First-principles data

| Formula | Space group | Functional | Bulk modulus B_0 [GPa] | observed |
|---|---|---|---|---|
| beta-MoB2 | R-3m | r²SCAN | 312 | bulk modulus 299 GPa (powder, synchrotron XRD in a diamond anvil cell) |
| TiV4W3 | P-4m2 | r²SCAN | 196 | - |
| PdHfGe | P-62m, no. 189 | r²SCAN | 165 | - |
| MnErSi | P4/nmm, no. 129 | r²SCAN | 90 | - |
| Mo3O5(OH) | P21/c | r²SCAN | 186 | - |
| GeSiO4 | P2/c | r²SCAN | 294 | - |
| Sr2Th4H13 | P3m1 | r²SCAN | 73 | - |
| Co13Cu5O24 | Cm, no. 8 | r²SCAN+U | 212 | - |
| Sc6V6C2NH | Ima2, no. 46 | r²SCAN | 85 | - |
| NiMn2Sb | Pmn2_1, no. 31 | r²SCAN | 70 | - |
| CuCo | P-6m2, no. 187 | r²SCAN | 182 | - |
| Al2Fe | Fddd, no. 70 | r²SCAN | 116 | - |